r2SCAN meta-GGA gives tetragonal IrFe2 in #139 a volume of 12.9 Å³ per atom.

r2SCAN+D4 predicts that hexagonal Zr4BiTe3 in #187 has a volume of 24.6 Å³ per atom.

r2SCAN+rVV10 predicts that hexagonal beryllium in #194 has a volume of 7.9 Å³ per atom. In the lab, Be (P63/mmc) shows a volume of 8.11 Å³/atom (diffraction).

r2SCAN meta-GGA predicts that NiAs-type SnIr has a volume of 19.4 Å³ per atom. Measurements on SnIr (P63/mmc) find a volume of 19.05 Å³/atom (diffraction).

r2SCAN meta-GGA predicts that orthorhombic Pd3Te2 in #72 has a volume of 20.0 Å³ per atom.

rev-vdW-DF2 predicts that 1T-titanium diselenide has a volume of 21.5 Å³ per atom. In the lab, it shows a volume of 21.60 Å³/atom (diffraction).

r2SCAN+rVV10 gives AuAlSe2 in P42/m a volume of 27.5 Å³ per atom.

B3LYP gives tetragonal W8Ba7NaO32 in #82 a volume of 17.3 Å³ per atom.

r2SCAN+rVV10 predicts that AgMg2InSe4 in Pmn21 has a volume of 26.8 Å³ per atom.

r2SCANh predicts that cubic Na3SbTe3 in #198 has a volume of 32.0 Å³ per atom.

r2SCAN+rVV10 predicts that RuIn15As16 in I-43m has a volume of 27.7 Å³ per atom.

r2SCAN meta-GGA gives tetragonal AlCu5Pd4 in #123 a volume of 13.0 Å³ per atom.

HSE06 hybrid DFT predicts that tetragonal Mo3Ba4O10 in #139 has a volume of 14.3 Å³ per atom.

r2SCAN meta-GGA predicts that beta-NaFeO2-type lithium thioindate has a volume of 22.9 Å³ per atom. As measured, LiInS2 (Pna21) has a volume of 22.43 Å³/atom (diffraction).

r2SCAN meta-GGA predicts that orthorhombic CeCa2O4 in #55 has a volume of 14.5 Å³ per atom.

r2SCAN+rVV10 predicts that GeIr2O6 in C2/m has a volume of 9.9 Å³ per atom.